Relaxed structures from a DFT study of Rh on Nb's site in LiNbO3 (R3c)

They can include metastable forms and reference structures, such as a clean host or a free molecule. Learned potentials proposed many of the starting structures, and made any amorphous part.

A periodic cell (Li16Nb15O48Rh, charge -2), relaxed in r2SCAN with forces of up to 0.20 eV/Å left:
80
Lattice="-5.1376 -8.8986 0 -10.2753 0 0 -5.1376 -2.9662 -9.2559" pbc="T T T"
Li -5.14 -2.961 -9.17
Nb -17.966 -10.381 -8.562
Nb -12.856 -10.368 -8.562
Nb -15.407 -5.948 -8.56
Nb -10.273 -5.93 -8.535
O -14.548 -10.56 -7.681
O -17.284 -8.823 -7.673
O -12.156 -8.827 -7.683
O -14.412 -7.322 -7.673
O -9.307 -7.309 -7.659
O -11.955 -6.09 -7.665
O -6.832 -6.118 -7.69
O -9.569 -4.403 -7.66
O -11.84 -2.857 -7.683
O -9.32 -10.569 -7.634
O -14.78 -4.452 -7.612
O -6.741 -2.784 -7.631
Li -15.414 -8.905 -6.95
Li -10.288 -8.987 -6.9
Li -12.9 -4.411 -6.899
Li -7.616 -4.431 -6.909
Rh -5.138 -2.961 -6.404
Nb -12.846 -7.418 -6.235
Nb -7.701 -7.417 -6.243
Nb -10.276 -2.963 -6.237
O -16.112 -10.319 -5.358
O -13.834 -8.795 -5.357
O -16.296 -7.582 -5.351
O -11.172 -7.584 -5.361
O -8.392 -5.878 -5.369
O -11.258 -4.335 -5.368
O -10.921 -10.299 -5.303
O -8.667 -8.768 -5.345
O -13.537 -5.906 -5.347
O -6.161 -4.289 -5.289
O -13.739 -3.186 -5.299
O -8.624 -3.118 -5.338
Li -7.667 -1.511 -4.655
Li -10.273 -5.933 -4.579
Li -5.131 -5.881 -4.648
Li -2.614 -1.5 -4.649
Nb -10.323 -8.996 -3.989
Nb -12.901 -4.35 -3.991
Nb -7.594 -4.447 -3.994
Nb -15.413 -8.896 -3.916
O -9.616 -7.379 -3.065
O -11.862 -5.777 -3.062
O -9.355 -4.638 -3.067
O -11.989 -9.071 -3.026
O -6.811 -9.059 -3.032
O -14.712 -7.377 -3.025
O -6.703 -5.846 -3.027
O -4.244 -4.649 -3.008
O -12.135 -2.882 -3.026
O -7.04 -2.904 -2.994
O -9.308 -1.367 -3.025
O -4.137 -1.36 -3.006
Li -12.808 -7.368 -2.316
Li -7.764 -7.409 -2.318
Li -10.252 -3.018 -2.318
Li -5.137 -2.971 -2.322
Nb -10.279 -5.928 -1.727
Nb -5.15 -5.935 -1.608
Nb -7.702 -1.47 -1.613
Nb -2.56 -1.487 -1.605
O -11.286 -7.281 -0.756
O -8.391 -8.853 -0.711
O -13.55 -8.849 -0.706
O -6.119 -7.311 -0.718
O -13.755 -6.11 -0.703
O -8.61 -6.131 -0.747
O -10.941 -4.391 -0.744
O -5.831 -4.393 -0.721
O -3.558 -2.853 -0.722
O -8.699 -2.83 -0.704
O -6.032 -1.653 -0.713
O -11.169 -1.638 -0.708
Li -10.286 -8.858 -0.01
Li -12.808 -4.46 -0.008
Li -7.732 -4.471 -0.012

A periodic cell (Li16Nb15O48Rh, atomic moments summing to 1.9 μB), relaxed in r2SCAN with forces of up to 0.18 eV/Å left:
80
Lattice="-5.1376 -8.8986 0 -10.2753 0 0 -5.1376 -2.9662 -9.2559" pbc="T T T"
Li -15.41 -11.855 -9.252
Li -17.972 -7.419 -9.251
Li -12.848 -7.401 -9.254
Li -5.13 -2.967 -9.233
Nb -17.984 -10.375 -8.553
Nb -12.834 -10.376 -8.551
Nb -15.411 -5.932 -8.553
Nb -10.268 -5.934 -8.549
O -14.513 -10.571 -7.673
O -12.154 -8.852 -7.659
O -17.292 -8.835 -7.673
O -14.418 -7.304 -7.677
O -9.291 -7.301 -7.666
O -11.951 -6.114 -7.677
O -6.822 -6.11 -7.693
O -9.587 -4.398 -7.66
O -11.864 -2.84 -7.668
O -9.373 -10.566 -7.617
O -14.77 -4.412 -7.594
O -6.677 -2.815 -7.596
Li -15.411 -8.901 -6.932
Li -10.27 -8.927 -6.902
Li -12.86 -4.447 -6.94
Li -7.673 -4.444 -6.914
Rh -5.124 -2.957 -6.345
Nb -12.85 -7.41 -6.241
Nb -7.698 -7.414 -6.24
Nb -10.278 -2.958 -6.24
O -16.103 -10.318 -5.363
O -13.833 -8.779 -5.36
O -16.297 -7.585 -5.358
O -11.178 -7.596 -5.36
O -13.536 -5.862 -5.369
O -8.369 -5.863 -5.373
O -11.305 -4.314 -5.37
O -13.837 -3.115 -5.36
O -10.945 -10.357 -5.332
O -8.683 -8.764 -5.35
O -6.121 -4.273 -5.336
O -8.623 -3.136 -5.338
Li -5.138 -5.895 -4.666
Li -7.72 -10.359 -4.633
Li -10.258 -5.929 -4.614
Li -7.688 -1.505 -4.632
Nb -10.304 -8.953 -3.966
Nb -15.407 -8.894 -3.921
Nb -12.849 -4.461 -3.928
Nb -7.654 -4.435 -3.948
O -9.367 -4.651 -3.059
O -4.255 -4.627 -3.052
O -12.163 -2.909 -3.064
O -11.973 -9.079 -3.041
O -6.809 -9.075 -3.039
O -14.719 -7.361 -3.037
O -9.619 -7.393 -3.044
O -11.875 -5.807 -3.037
O -6.711 -5.827 -3.045
O -7.034 -2.913 -3.005
O -9.294 -1.364 -3.035
O -4.139 -1.371 -3.046
Li -12.838 -7.416 -2.298
Li -7.726 -7.428 -2.33
Li -10.257 -2.989 -2.326
Li -5.138 -2.964 -2.318
Nb -10.25 -5.94 -1.633
Nb -5.149 -5.935 -1.615
Nb -7.703 -1.466 -1.607
Nb -2.565 -1.489 -1.616
O -8.376 -8.859 -0.705
O -13.545 -8.838 -0.712
O -11.273 -7.284 -0.729
O -6.124 -7.307 -0.716
O -13.755 -6.109 -0.711
O -8.591 -6.123 -0.711
O -10.945 -4.407 -0.734
O -5.827 -4.397 -0.732
O -3.561 -2.852 -0.736
O -8.705 -2.824 -0.707
O -11.171 -1.659 -0.718
O -6.034 -1.653 -0.717

A periodic cell (Li16Nb15O48Rh, charge +2, atomic moments summing to 1.9 μB), relaxed in r2SCAN with forces of up to 0.34 eV/Å left:
80
Lattice="-5.1376 -8.8986 0 -10.2753 0 0 -5.1376 -2.9662 -9.2559" pbc="T T T"
Li -10.251 -2.994 -9.253
Li -12.834 -7.37 -9.249
Li -7.74 -7.417 -9.244
Nb -12.84 -10.366 -8.568
Nb -10.27 -5.936 -8.571
Nb -17.979 -10.378 -8.548
Nb -15.417 -5.923 -8.542
O -14.506 -10.588 -7.674
O -17.308 -8.842 -7.666
O -14.415 -7.281 -7.667
O -9.263 -7.278 -7.681
O -11.946 -6.152 -7.688
O -9.624 -4.387 -7.678
O -9.39 -10.596 -7.6
O -12.143 -8.879 -7.632
O -6.802 -6.092 -7.647
O -14.755 -4.367 -7.586
O -11.893 -2.845 -7.627
O -6.689 -2.847 -7.591
Li -10.243 -8.866 -6.96
Li -12.816 -4.507 -6.972
Li -7.757 -4.458 -6.959
Li -15.408 -8.9 -6.917
Rh -5.164 -2.956 -6.359
Nb -12.851 -7.421 -6.241
Nb -7.696 -7.415 -6.242
Nb -10.276 -2.953 -6.245
O -10.953 -10.455 -5.372
O -16.086 -10.321 -5.364
O -13.839 -8.778 -5.361
O -8.739 -8.766 -5.374
O -16.309 -7.6 -5.356
O -13.505 -5.851 -5.375
O -8.351 -5.847 -5.357
O -11.313 -4.309 -5.358
O -6.033 -4.252 -5.359
O -8.586 -3.176 -5.368
O -13.863 -3.073 -5.357
O -11.166 -7.63 -5.346
Li -10.265 -5.926 -4.664
Li -7.697 -10.317 -4.62
Li -15.374 -5.956 -4.624
Li -7.748 -1.507 -4.602
Nb -15.407 -8.896 -3.916
Nb -10.252 -8.831 -3.9
Nb -12.803 -4.506 -3.902
Nb -7.758 -4.451 -3.891
O -11.941 -9.092 -3.071
O -6.818 -9.089 -3.054
O -6.716 -5.806 -3.063
O -4.257 -4.628 -3.096
O -12.169 -2.918 -3.071
O -7.025 -2.906 -3.067
O -4.146 -1.38 -3.104
O -14.728 -7.353 -3.044
O -9.576 -7.349 -2.993
O -11.854 -5.834 -2.994
O -9.403 -4.628 -3.004
O -9.28 -1.364 -3.044
Li -5.141 -2.966 -2.351
Li -12.865 -7.446 -2.307
Li -7.673 -7.435 -2.322
Li -10.274 -2.937 -2.312
Nb -5.146 -5.925 -1.62
Nb -7.699 -1.474 -1.612
Nb -2.567 -1.495 -1.623
Nb -10.28 -5.924 -1.543
O -5.828 -4.391 -0.751
O -3.568 -2.853 -0.756
O -8.366 -8.85 -0.722
O -13.521 -8.831 -0.728
O -11.261 -7.302 -0.686
O -6.131 -7.295 -0.718
O -13.763 -6.124 -0.702
O -8.598 -6.095 -0.673
O -10.974 -4.393 -0.686
O -8.713 -2.814 -0.708
O -11.178 -1.661 -0.71
O -6.03 -1.659 -0.738
Li -15.393 -8.895 -0.054

A periodic cell (Li16Nb15O48Rh, charge +4), relaxed in r2SCAN with forces of up to 0.43 eV/Å left:
80
Lattice="-5.1376 -8.8986 0 -10.2753 0 0 -5.1376 -2.9662 -9.2559" pbc="T T T"
Li -7.773 -7.401 -9.254
Nb -17.917 -10.352 -8.607
Nb -12.876 -10.345 -8.592
Nb -15.404 -5.926 -8.557
Nb -10.28 -5.926 -8.589
O -14.52 -10.593 -7.685
O -17.324 -8.833 -7.671
O -14.407 -7.273 -7.677
O -9.244 -7.252 -7.695
O -11.95 -6.172 -7.696
O -9.656 -4.367 -7.695
O -12.128 -8.901 -7.597
O -6.781 -6.064 -7.611
O -14.771 -4.351 -7.576
O -11.936 -2.832 -7.591
O -9.383 -10.632 -7.55
O -6.672 -2.801 -7.54
Li -10.241 -8.793 -6.994
Li -12.808 -4.514 -6.983
Li -7.797 -4.447 -6.982
Li -15.407 -8.889 -6.897
Rh -5.146 -2.932 -6.357
Nb -12.857 -7.412 -6.239
Nb -7.7 -7.403 -6.248
Nb -10.289 -2.952 -6.243
O -16.08 -10.317 -5.363
O -13.853 -8.759 -5.368
O -8.772 -8.784 -5.412
O -16.326 -7.605 -5.355
O -13.515 -5.822 -5.387
O -6.004 -4.227 -5.397
O -8.571 -3.186 -5.399
O -13.897 -3.093 -5.355
O -10.935 -10.473 -5.345
O -11.174 -7.617 -5.335
O -8.362 -5.848 -5.345
O -11.311 -4.309 -5.345
Li -10.281 -5.917 -4.698
Li -7.687 -10.299 -4.624
Li -15.362 -5.978 -4.613
Li -7.788 -1.494 -4.608
Nb -15.414 -8.892 -3.918
Nb -10.254 -8.801 -3.904
Nb -12.792 -4.49 -3.901
Nb -7.778 -4.464 -3.901
O -11.939 -9.078 -3.068
O -6.824 -9.09 -3.057
O -6.729 -5.801 -3.063
O -4.264 -4.62 -3.112
O -12.161 -2.91 -3.065
O -6.998 -2.895 -3.136
O -9.264 -1.358 -3.062
O -4.146 -1.371 -3.121
O -14.744 -7.339 -3.049
O -9.568 -7.335 -2.981
O -11.859 -5.828 -2.975
O -9.408 -4.606 -2.984
Li -12.892 -7.438 -2.363
Li -7.669 -7.448 -2.353
Li -5.139 -2.958 -2.368
Li -10.263 -2.9 -2.326
Nb -5.163 -5.917 -1.627
Nb -7.698 -1.45 -1.629
Nb -2.566 -1.5 -1.635
Nb -10.279 -5.897 -1.549
O -5.837 -4.38 -0.763
O -3.579 -2.844 -0.769
O -6.036 -1.655 -0.752
O -13.533 -8.829 -0.722
O -8.349 -8.844 -0.718
O -11.247 -7.311 -0.67
O -6.13 -7.286 -0.696
O -13.782 -6.131 -0.693
O -8.603 -6.07 -0.652
O -10.991 -4.398 -0.663
O -8.72 -2.803 -0.733
O -11.184 -1.661 -0.695
Li -15.404 -8.888 -0.134
Li -7.694 -4.362 -0.009
Li -5.082 -0.057 -0.015

A periodic cell (Li16Nb15O48Rh, charge +4, atomic moments summing to 1.9 μB), relaxed in r2SCAN with forces of up to 0.22 eV/Å left:
80
Lattice="-5.1376 -8.8986 0 -10.2753 0 0 -5.1376 -2.9662 -9.2559" pbc="T T T"
Li -7.801 -7.464 -9.222
Li -12.788 -7.304 -9.24
Li -10.247 -3.024 -9.224
Nb -15.459 -6.084 -8.653
Nb -18.004 -10.405 -8.556
Nb -12.916 -10.26 -8.626
Nb -10.253 -5.939 -8.575
O -6.798 -3.029 -7.77
O -9.511 -10.661 -7.712
O -14.524 -10.572 -7.661
O -17.35 -8.866 -7.652
O -14.396 -7.3 -7.669
O -9.238 -7.265 -7.658
O -11.923 -6.228 -7.673
O -14.609 -4.414 -7.74
O -6.758 -6.088 -7.625
O -9.689 -4.382 -7.648
O -11.941 -2.838 -7.6
O -12.104 -8.974 -7.534
Li -10.21 -8.829 -7.019
Li -12.704 -4.576 -7.035
Li -15.424 -8.901 -6.883
Li -7.866 -4.536 -6.948
Rh -5.285 -3.198 -6.744
Nb -12.843 -7.411 -6.211
Nb -7.687 -7.423 -6.227
Nb -10.298 -2.921 -6.229
O -6.068 -4.374 -5.587
O -13.838 -8.772 -5.354
O -13.488 -5.804 -5.37
O -8.364 -5.844 -5.364
O -8.606 -3.17 -5.372
O -16.102 -10.299 -5.346
O -8.73 -8.753 -5.314
O -11.16 -7.669 -5.311
O -16.302 -7.591 -5.346
O -11.393 -4.257 -5.34
O -4.122 -2.577 -5.157
O -5.249 -1.889 -5.124
Li -10.273 -5.902 -4.848
Li -15.367 -5.946 -4.606
Li -7.615 -10.24 -4.472
Li -7.872 -1.5 -4.514
Nb -15.395 -8.866 -3.91
Nb -7.807 -4.46 -3.892
Nb -10.175 -8.753 -3.806
Nb -12.756 -4.568 -3.824
O -11.896 -9.119 -3.111
O -6.707 -5.773 -3.086
O -4.248 -4.606 -3.117
O -12.22 -2.916 -3.071
O -7.002 -2.894 -3.136
O -6.774 -9.093 -3.004
O -14.719 -7.328 -3.04
O -11.844 -5.921 -2.951
O -9.429 -4.592 -2.986
O -9.258 -1.343 -3.048
O -9.482 -7.272 -2.929
O -4.12 -1.265 -2.936
Li -10.299 -2.876 -2.386
Li -5.125 -2.948 -2.359
Li -12.893 -7.515 -2.31
Li -7.575 -7.424 -2.342
Nb -10.281 -5.968 -1.555
Nb -5.147 -5.891 -1.629
Nb -7.671 -1.511 -1.626
Nb -2.57 -1.482 -1.56
O -13.463 -8.829 -0.783
O -6.174 -7.249 -0.754
O -5.82 -4.365 -0.753
O -8.367 -8.833 -0.678
O -13.777 -6.132 -0.699
O -11.045 -4.416 -0.714
O -3.536 -2.864 -0.699
O -8.69 -2.842 -0.727
O -11.132 -1.679 -0.719
O -6.019 -1.672 -0.728
O -11.229 -7.305 -0.642
O -8.597 -6.004 -0.626
Li -15.382 -8.86 -0.381

A periodic cell (Li16Nb15O48Rh, charge +4, atomic moments summing to 3.6 μB), relaxed in r2SCAN with forces of up to 0.49 eV/Å left:
80
Lattice="-5.1376 -8.8986 0 -10.2753 0 0 -5.1376 -2.9662 -9.2559" pbc="T T T"
Li -7.797 -7.462 -9.222
Li -12.788 -7.307 -9.24
Li -10.247 -3.024 -9.223
Nb -15.46 -6.087 -8.654
Nb -17.986 -10.4 -8.564
Nb -12.92 -10.262 -8.624
Nb -10.253 -5.938 -8.571
O -6.795 -3.025 -7.775
O -9.503 -10.665 -7.695
O -14.526 -10.569 -7.663
O -17.347 -8.864 -7.65
O -14.393 -7.301 -7.668
O -9.235 -7.268 -7.659
O -11.924 -6.229 -7.673
O -14.616 -4.413 -7.733
O -6.758 -6.091 -7.626
O -9.684 -4.383 -7.646
O -11.937 -2.839 -7.604
O -12.104 -8.975 -7.538
Li -10.21 -8.824 -7.014
Li -12.704 -4.576 -7.038
Li -15.422 -8.9 -6.882
Li -7.859 -4.535 -6.948
Rh -5.294 -3.193 -6.758
Nb -12.841 -7.411 -6.205
Nb -7.69 -7.422 -6.22
Nb -10.296 -2.922 -6.229
O -6.078 -4.357 -5.589
O -13.839 -8.775 -5.354
O -13.493 -5.803 -5.372
O -8.367 -5.843 -5.36
O -8.605 -3.167 -5.371
O -16.102 -10.3 -5.347
O -8.73 -8.755 -5.314
O -11.159 -7.67 -5.314
O -16.3 -7.59 -5.346
O -11.398 -4.253 -5.341
O -4.123 -2.576 -5.175
O -5.271 -1.891 -5.125
Li -10.275 -5.901 -4.852
Li -15.372 -5.941 -4.605
Li -7.615 -10.242 -4.473
Li -7.873 -1.499 -4.509
Nb -15.394 -8.864 -3.909
Nb -7.804 -4.454 -3.892
Nb -10.178 -8.755 -3.808
Nb -12.759 -4.572 -3.82
O -11.895 -9.118 -3.11
O -6.708 -5.773 -3.086
O -4.249 -4.607 -3.114
O -12.219 -2.917 -3.072
O -7.009 -2.899 -3.127
O -6.776 -9.094 -3.007
O -14.72 -7.33 -3.037
O -9.43 -4.596 -2.985
O -9.257 -1.342 -3.047
O -9.483 -7.275 -2.927
O -11.842 -5.918 -2.949
O -4.117 -1.268 -2.939
Li -10.298 -2.876 -2.386
Li -5.126 -2.948 -2.358
Li -12.892 -7.514 -2.312
Li -7.575 -7.427 -2.342
Nb -10.279 -5.964 -1.556
Nb -5.143 -5.892 -1.631
Nb -7.669 -1.51 -1.629
Nb -2.569 -1.482 -1.561
O -13.464 -8.827 -0.781
O -5.819 -4.366 -0.752
O -8.369 -8.832 -0.681
O -6.172 -7.25 -0.75
O -13.775 -6.133 -0.693
O -11.039 -4.417 -0.713
O -3.536 -2.864 -0.699
O -8.688 -2.839 -0.722
O -11.132 -1.683 -0.72
O -6.017 -1.671 -0.728
O -11.229 -7.303 -0.642
O -8.596 -6.007 -0.63
Li -15.384 -8.867 -0.39

A periodic cell (Li16Nb15O48Rh, charge -4), relaxed in r2SCAN with forces of up to 0.12 eV/Å left:
80
Lattice="-5.1376 -8.8986 0 -10.2753 0 0 -5.1376 -2.9662 -9.2559" pbc="T T T"
Li -10.29 -11.836 -9.173
Nb -17.965 -10.365 -8.564
Nb -12.843 -10.425 -8.644
Nb -10.25 -5.993 -8.632
Nb -15.41 -5.94 -8.565
O -14.565 -10.537 -7.68
O -17.265 -8.829 -7.668
O -14.443 -7.316 -7.673
O -9.287 -7.34 -7.666
O -11.965 -6.076 -7.658
O -6.831 -6.113 -7.696
O -11.871 -2.856 -7.688
O -6.741 -2.827 -7.654
O -9.332 -10.556 -7.644
O -12.212 -8.855 -7.631
O -14.763 -4.447 -7.616
O -9.619 -4.425 -7.61
Li -10.322 -8.997 -6.932
Li -15.388 -8.916 -6.95
Li -12.88 -4.414 -6.924
Li -7.651 -4.438 -6.937
Rh -5.144 -2.96 -6.41
Nb -12.78 -7.398 -6.322
Nb -10.208 -2.972 -6.326
Nb -7.72 -7.419 -6.246
O -16.118 -10.312 -5.362
O -16.314 -7.56 -5.359
O -11.136 -7.578 -5.367
O -8.402 -5.877 -5.375
O -10.935 -10.295 -5.315
O -8.652 -8.786 -5.338
O -13.835 -8.72 -5.304
O -13.55 -5.889 -5.349
O -11.256 -4.254 -5.306
O -6.146 -4.308 -5.293
O -13.744 -3.153 -5.315
O -8.583 -3.111 -5.348
Li -12.81 -10.379 -4.688
Li -15.389 -5.907 -4.67
Li -12.849 -1.518 -4.67
Li -10.279 -5.898 -4.596
Nb -12.9 -4.399 -4.082
Nb -15.387 -8.958 -4.011
Nb -10.326 -8.994 -3.993
Nb -7.588 -4.431 -3.994
O -9.604 -7.386 -3.067
O -11.851 -5.802 -3.066
O -9.354 -4.633 -3.078
O -11.99 -9.065 -3.028
O -6.821 -9.052 -3.03
O -14.768 -7.405 -2.973
O -6.735 -5.843 -3.031
O -4.261 -4.628 -3.002
O -12.183 -2.917 -2.979
O -7.016 -2.906 -2.995
O -9.291 -1.4 -3.031
O -4.164 -1.36 -3.009
Li -10.281 -3.039 -2.356
Li -12.828 -7.377 -2.347
Li -7.747 -7.425 -2.328
Li -5.109 -2.982 -2.312
Nb -10.292 -5.935 -1.732
Nb -5.088 -5.944 -1.694
Nb -2.494 -1.472 -1.694
Nb -7.723 -1.471 -1.616
O -11.278 -7.296 -0.755
O -8.625 -6.108 -0.758
O -10.949 -4.391 -0.754
O -13.563 -8.852 -0.705
O -8.411 -8.84 -0.72
O -6.127 -7.24 -0.657
O -13.717 -6.107 -0.711
O -5.841 -4.386 -0.717
O -8.682 -2.849 -0.698
O -3.564 -2.78 -0.673
O -11.133 -1.636 -0.714
O -6.052 -1.633 -0.721
Li -10.267 -8.881 -0.026
Li -7.703 -4.5 -0.022
Li -12.812 -4.428 -0.042

A periodic cell (Li16Nb15O48Rh, charge -3, atomic moments summing to 1 μB), relaxed in r2SCAN with forces of up to 0.19 eV/Å left:
80
Lattice="-5.1376 -8.8986 0 -10.2753 0 0 -5.1376 -2.9662 -9.2559" pbc="T T T"
Li -5.126 -2.96 -9.164
Nb -17.971 -10.38 -8.572
Nb -12.857 -10.369 -8.562
Nb -15.407 -5.959 -8.568
Nb -10.274 -5.93 -8.532
O -14.546 -10.56 -7.677
O -9.343 -10.496 -7.695
O -17.277 -8.828 -7.659
O -12.159 -8.826 -7.679
O -14.411 -7.329 -7.664
O -9.312 -7.308 -7.655
O -11.955 -6.089 -7.657
O -6.838 -6.121 -7.676
O -14.734 -4.452 -7.662
O -9.561 -4.406 -7.653
O -11.832 -2.863 -7.663
O -6.748 -2.797 -7.64
Li -10.296 -8.981 -6.9
Li -15.414 -8.907 -6.948
Li -12.902 -4.398 -6.908
Li -7.616 -4.438 -6.904
Rh -5.135 -2.973 -6.409
Nb -12.849 -7.413 -6.23
Nb -7.693 -7.413 -6.249
Nb -10.286 -2.964 -6.242
O -13.835 -8.795 -5.35
O -11.178 -7.567 -5.362
O -8.412 -5.894 -5.358
O -11.258 -4.341 -5.361
O -16.106 -10.319 -5.349
O -10.961 -10.262 -5.31
O -8.675 -8.769 -5.337
O -16.295 -7.589 -5.34
O -13.548 -5.905 -5.337
O -6.197 -4.387 -5.306
O -13.721 -3.185 -5.302
O -8.62 -3.116 -5.345
Li -7.672 -1.508 -4.656
Li -2.611 -1.5 -4.663
Li -10.273 -5.935 -4.57
Li -5.138 -5.896 -4.641
Nb -10.319 -9.014 -3.997
Nb -7.592 -4.445 -4.004
Nb -12.904 -4.344 -3.988
Nb -15.411 -8.897 -3.912
O -9.621 -7.376 -3.062
O -11.866 -5.778 -3.07
O -9.37 -4.646 -3.065
O -11.981 -9.061 -3.011
O -6.811 -9.057 -3.026
O -14.708 -7.377 -3.021
O -6.701 -5.844 -3.001
O -4.252 -4.642 -3.009
O -12.134 -2.88 -3.015
O -7.026 -2.896 -2.994
O -9.31 -1.369 -3.022
O -4.13 -1.379 -3.005
Li -12.801 -7.363 -2.316
Li -7.769 -7.405 -2.322
Li -10.246 -3.026 -2.321
Li -5.137 -2.973 -2.318
Nb -10.27 -5.926 -1.74
Nb -5.157 -5.93 -1.607
Nb -7.685 -1.477 -1.625
Nb -2.563 -1.49 -1.601
O -11.287 -7.266 -0.76
O -10.942 -4.38 -0.756
O -13.54 -8.854 -0.707
O -8.397 -8.854 -0.714
O -6.117 -7.317 -0.714
O -13.75 -6.09 -0.727
O -8.603 -6.13 -0.743
O -5.829 -4.386 -0.709
O -3.555 -2.857 -0.708
O -8.684 -2.824 -0.702
O -6.018 -1.652 -0.705
O -11.171 -1.63 -0.705
Li -10.293 -8.846 -0.012
Li -12.794 -4.465 -0.005
Li -7.733 -4.472 -0.014

A periodic cell (Li16Nb15O48Rh, charge -1, atomic moments summing to 1 μB), relaxed in r2SCAN with forces of up to 0.13 eV/Å left:
80
Lattice="-5.1376 -8.8986 0 -10.2753 0 0 -5.1376 -2.9662 -9.2559" pbc="T T T"
Li -5.127 -2.956 -9.208
Nb -17.966 -10.373 -8.56
Nb -12.844 -10.376 -8.553
Nb -15.415 -5.935 -8.552
Nb -10.27 -5.93 -8.539
O -14.525 -10.566 -7.675
O -17.282 -8.826 -7.674
O -12.161 -8.842 -7.671
O -14.42 -7.304 -7.672
O -9.299 -7.304 -7.662
O -11.955 -6.102 -7.667
O -6.828 -6.116 -7.691
O -9.576 -4.401 -7.657
O -11.842 -2.848 -7.687
O -9.335 -10.554 -7.631
O -14.776 -4.412 -7.6
O -6.703 -2.812 -7.614
Li -10.278 -8.956 -6.91
Li -15.411 -8.902 -6.939
Li -12.88 -4.416 -6.922
Li -7.643 -4.439 -6.907
Rh -5.127 -2.944 -6.366
Nb -12.848 -7.412 -6.235
Nb -7.703 -7.418 -6.239
Nb -10.28 -2.964 -6.236
O -16.106 -10.316 -5.364
O -13.836 -8.788 -5.358
O -16.299 -7.584 -5.352
O -11.175 -7.601 -5.36
O -13.541 -5.89 -5.351
O -8.386 -5.876 -5.369
O -11.29 -4.322 -5.372
O -10.938 -10.344 -5.325
O -8.679 -8.773 -5.349
O -6.145 -4.293 -5.286
O -13.772 -3.153 -5.338
O -8.63 -3.129 -5.331
Li -7.737 -10.39 -4.673
Li -5.133 -5.89 -4.656
Li -7.683 -1.512 -4.651
Li -10.27 -5.93 -4.596
Nb -10.304 -8.97 -3.966
Nb -12.891 -4.401 -3.953
Nb -7.602 -4.442 -3.98
Nb -15.411 -8.895 -3.919
O -9.618 -7.395 -3.058
O -11.87 -5.783 -3.061
O -9.359 -4.657 -3.064
O -11.978 -9.08 -3.038
O -6.815 -9.072 -3.039
O -14.717 -7.369 -3.028
O -6.71 -5.842 -3.022
O -4.251 -4.636 -3.016
O -12.15 -2.897 -3.04
O -7.043 -2.907 -2.994
O -9.304 -1.364 -3.026
O -4.142 -1.375 -3.028
Li -12.817 -7.387 -2.32
Li -7.747 -7.421 -2.332
Li -10.247 -3.011 -2.338
Li -5.145 -2.969 -2.307
Nb -10.26 -5.916 -1.682
Nb -5.154 -5.939 -1.604
Nb -7.705 -1.469 -1.608
Nb -2.56 -1.488 -1.611
O -11.277 -7.276 -0.757
O -8.383 -8.854 -0.712
O -13.543 -8.84 -0.71
O -6.119 -7.313 -0.709
O -13.753 -6.109 -0.708
O -8.601 -6.13 -0.728
O -10.943 -4.389 -0.738
O -5.83 -4.395 -0.722
O -8.705 -2.825 -0.7
O -3.56 -2.849 -0.727
O -6.033 -1.655 -0.716
O -11.171 -1.643 -0.704
Li -10.282 -8.87 -0.013
Li -12.822 -4.455 -0.004
Li -7.722 -4.452 -0.007

A periodic cell (Li16Nb15O48Rh, charge +1, atomic moments summing to 2.8 μB), relaxed in r2SCAN with forces of up to 0.21 eV/Å left:
80
Lattice="-5.1376 -8.8986 0 -10.2753 0 0 -5.1376 -2.9662 -9.2559" pbc="T T T"
Li -10.263 -2.976 -9.252
Li -12.838 -7.389 -9.248
Li -7.717 -7.418 -9.245
Nb -10.269 -5.932 -8.559
Nb -17.986 -10.382 -8.544
Nb -12.834 -10.38 -8.546
Nb -15.411 -5.921 -8.547
O -14.517 -10.574 -7.675
O -12.153 -8.858 -7.653
O -17.303 -8.843 -7.669
O -14.418 -7.286 -7.67
O -9.278 -7.289 -7.672
O -11.948 -6.131 -7.68
O -6.806 -6.107 -7.664
O -9.604 -4.392 -7.669
O -11.874 -2.847 -7.658
O -9.389 -10.595 -7.611
O -14.756 -4.378 -7.595
O -6.693 -2.831 -7.596
Li -12.837 -4.473 -6.952
Li -15.41 -8.897 -6.929
Li -10.261 -8.901 -6.946
Li -7.711 -4.451 -6.932
Rh -5.147 -2.962 -6.316
Nb -12.848 -7.416 -6.241
Nb -7.7 -7.419 -6.243
Nb -10.28 -2.953 -6.242
O -10.956 -10.414 -5.374
O -16.097 -10.318 -5.364
O -13.843 -8.775 -5.363
O -8.718 -8.777 -5.367
O -16.309 -7.593 -5.353
O -11.171 -7.627 -5.352
O -13.517 -5.857 -5.37
O -8.36 -5.855 -5.364
O -11.311 -4.307 -5.364
O -6.068 -4.277 -5.376
O -8.606 -3.16 -5.355
O -13.848 -3.101 -5.356
Li -7.704 -10.344 -4.619
Li -15.388 -5.926 -4.645
Li -10.26 -5.929 -4.635
Li -7.727 -1.5 -4.64
Nb -15.408 -8.896 -3.917
Nb -10.254 -8.877 -3.915
Nb -12.828 -4.478 -3.911
Nb -7.728 -4.443 -3.912
O -11.947 -9.093 -3.068
O -6.713 -5.809 -3.061
O -4.252 -4.634 -3.066
O -12.169 -2.91 -3.064
O -7.02 -2.906 -3.061
O -4.144 -1.367 -3.058
O -6.817 -9.082 -3.048
O -14.725 -7.361 -3.036
O -9.587 -7.36 -3.018
O -11.859 -5.82 -3.016
O -9.388 -4.634 -3.03
O -9.287 -1.366 -3.042
Li -12.847 -7.432 -2.305
Li -7.691 -7.424 -2.323
Li -10.272 -2.96 -2.318
Li -5.133 -2.971 -2.334
Nb -10.274 -5.928 -1.571
Nb -5.145 -5.928 -1.615
Nb -7.701 -1.475 -1.616
Nb -2.565 -1.49 -1.615
O -13.526 -8.836 -0.727
O -8.371 -8.849 -0.712
O -11.268 -7.299 -0.71
O -6.134 -7.295 -0.72
O -13.76 -6.122 -0.701
O -8.601 -6.105 -0.695
O -10.964 -4.391 -0.71
O -5.826 -4.39 -0.743
O -8.703 -2.825 -0.713
O -3.562 -2.85 -0.74
O -11.17 -1.658 -0.714
O -6.033 -1.659 -0.732
Li -15.406 -8.89 -0.013
